## Bi₂TeI₂, nanosheet
DFT-LDA results
work function: 4.74 eV

## InAl3N4 in P3m1, -3.6% uniaxial strain along [0001], other dimensions held
DFT (PBEsol) results
lowest ω_opt(Γ) (< 0 if imaginary): 92.69 cm^-1

## monoclinic Cd₄Hg₄S₇Se in Pm, #6
DFT (PBEsol) results
remark: doubtful: the gap is so narrow that the bands may be crossed or inverted
calculated minimum vertical band gap: 0.020 eV

## tetragonal HoAgSe₂ (holmium silver selenide) in I4₁/amd, #141
r2SCAN meta-GGA results
remark: doubtful
average DOS within approximately ±0.2 eV of the Fermi level: 0.359 states/eV per atom
spin polarisation near the Fermi level: -74.95 %

## hexagonal Ta₃CrC₂ (tantalum chromium carbide) in P6₃/mmc, #194
MACE-MPA-0 (machine-learned potential) results
C44: 100.2 GPa
Poisson's ratio ν_H in the Hill approximation: 0.316
polycrystalline longitudinal elastic wave velocity v_l: 5.253 km/s
v_t (polycrystal): 2.722 km/s
θ_D from elastic constants: 385.7 K

## rhombohedral KLaTe₂ (potassium lanthanum telluride) in R3̄m, #166
HSE06@PBE results
calculated minimum vertical band gap: 2.909 eV

## tetragonal La₂FeCoSi₂ (lanthanum iron cobalt silicide) in P4̄m2, #115
PET-OMat-S (machine-learned potential) results
C44: 32.87 GPa

## orthorhombic Co-Ag-Cu compound CoAgCu₃ in Imm2, #44, -1.5% uniaxial strain along [010]
EAM (force field) results
remark: doubtful: it relaxed to a cell whose proportions differ from the given one's by over 8%
energy relative to the unstrained structure: 0.233 meV per atom
uniaxial normal stress (compression negative): -0.373 GPa

## hexagonal Cu₂InAlO₅ (copper indium aluminum oxide) in P6₃/mmc, #194
r2SCAN meta-GGA results
crystal density: 5.735 g/cc
average nearest-neighbor distance: 1.923 angstrom
lattice parameter a: 3.313 angstrom
cell parameter along the c axis: 21.25 angstrom
average nearest-neighbor distance at the 4-coordinate Cu site: 1.963 angstrom

## trigonal LaScO₃ (lanthanum scandate) in P3m1, #156, at 3 GPa
MACE-MPA-0 (machine-learned potential) results
V/N: 13.9 A^3/atom
observed: LaScO3 (Pnma) at ambient pressure: volume 13.31 Å³/atom (diffraction)

## α-tungsten diphosphide
DFT (PBE) results
remark: doubtful: it includes the strain energy of another functional's geometry
E_form: -0.38 eV/atom

## rhombohedral TaCrC₂ (tantalum chromium carbide) in R3̄m, #166, on the lattice of TaWC2
DFT-LDA results
remark: doubtful
average DOS within approximately ±0.2 eV of the Fermi level: 0.680 states/eV per atom

## In7GaZrSe7 in P3m1
r²SCAN+rVV10 results
E_form: -0.52 eV/atom

## YGaAl2N4 in P-42m, on the lattice of ScGaAl2N4
DFT (PBEsol) results
shear modulus (VRH average): 50.03 GPa
Hill Young's modulus E_H: 139.2 GPa
C11: 257.4 GPa
C12: 186.1 GPa
C13: 192.5 GPa

## cubic Ta-Cu compound Ta₃Cu in Pm3̄m, #221
PW91 results
average DOS within approximately ±0.2 eV of the Fermi level: 1.151 states/eV per atom
Fermi velocity averaged over the Fermi surface: 3.681 10⁵ m/s

## tetragonal Ba₂LiInO₄ (barium lithium indium oxide) in P4/mmm, #123
SevenNet-0 (machine-learned potential) results
E_form: -2.06 eV/atom

## tetragonal Sr₂ScTaO₆ (strontium scandium tantalum oxide) in P4/mmm, #123
SevenNet-0 (machine-learned potential) results
remark: without LO-TO splitting
highest Γ-point phonon frequency: 772 cm^-1

## rhombohedral ScInC₃N₆ in R3c, #161
DFT (PBEsol) results
electron effective mass m*: 1.02 m_0

## triclinic Sn₄Si₄Te₉S₃ in P1, #1
HSE06 hybrid DFT results
calculated E_g: 1.47 eV

## tetragonal La₆ZnSnC₂ (lanthanum zinc tin carbide) in P4/mmm, #123
SevenNet-l3i5 (machine-learned potential) results
E_form: -0.35 eV/atom

## orthorhombic Si₂GeO₆ in C222, #21
SevenNet-0+D3(BJ) (machine-learned potential) results
V/N: 14.7 A^3/atom

## L11 PtCu
DFT (PBEsol) results
V/N: 13.4 A^3/atom

## rhombohedral YInGa₂N₄ (yttrium indium gallium nitride) in R3m, #160
DFT (PBEsol) results
V/N: 11.4 A^3/atom

## orthorhombic Fe-Co-Pd-Ni compound Fe₃CoPd₄Ni₄ in Pmm2, #25, +1.6% biaxial strain in the (001) plane
DFT (PBEsol) results
first-shell Co bond distance (max.): 2.606 angstrom
perpendicular strain ε_⊥ along the (001) normal: -1.789 %